First-principles data

When SrLiP [P-6m2] is calculated with PET-OMat-S (machine-learned potential), the elastic stiffness constant C44 is 18.54 GPa, the ν (Hill average) is 0.227, the longitudinal acoustic velocity (polycrystalline average) is 5.044 km s⁻¹, the isotropic aggregate V_S is 2.998 km s⁻¹ and the elastic Debye temperature θ_D is 349.6 K.
We ran rVV10 on PtTaSe₃Te [P3m1] and found that its electronic density of states near the Fermi level (within about 0.4 eV) is 0.398 states/eV per atom.
We ran DFT-r2SCAN on Ru₃VNbGe₂ [R3m] (superlattice period 2 + 2) and found that its E_f is -0.43 eV/atom.
We ran MGGAC on B₄SbAsP₂ [Pm] (superlattice period 1 + 1) and found that its m_h* (harmonic average over directions) is 0.330 m_0.
We ran DFT-HSE06 on Zn₂SnPbPBi₂Sb [P1] (superlattice period 2 + 2) and found that its theoretical band-gap energy is 0.00 eV.
When MgSr₂H₆ [P3̄m1] is calculated with DFT-HSE06, the a is 5.467 angstrom, the length of lattice vector c is 4.189 angstrom, the density is 3.149 g cm⁻³, the nearest-neighbor distance averaged over all atoms is 2.081 angstrom and the mean separation ⟨d⟩ between strontium and its 12 closest neighbors is 2.651 angstrom. Experimentally, it has a = 5.561, c = 4.171 Å (293 K, powder diffraction).
When Y₂Sr₂O₄IBr [P4mm] (superlattice period 2 + 2) is calculated with DFT-PBEsol, the volume is 21.2 Å^3/atom.
We ran MACE-MPA-0 (machine-learned potential) on SrGeN [P4/nmm] and found that its volume is 19.2 Å^3/atom.
We ran DFT-HSE06 on AuAgTi₂ [Pmm2] (superlattice period 1 + 1) and found that its electronic density of states near the Fermi level (within about 0.4 eV) is 0.548 states/eV per atom, its spin polarization ratio near the Fermi energy is -3.89 % and its largest atomic spin magnetic moment is 1.213 μB.
We ran DFT (LDA) on FeMnTa₈P₂ [P422] (superlattice period 1 + 1) and found that its magnetic moment is 0.05 μB/atom.
We ran EAM (force field) on Ti2TaMoCu2 [P21/m] (2 + 2 superlattice) and found that its G_H is 53.41 GPa, its E_VRH is 140.2 GPa, its ν (Hill average) is 0.312, its longitudinal acoustic velocity (polycrystalline average) is 4.703 km s⁻¹, its isotropic aggregate V_S is 2.456 km s⁻¹ and its elastic Debye temperature θ_D is 327.3 K.
When MoBO4 [I-4] is calculated with DFT-PBEsol, the magnetic moment is 0.17 μB/atom.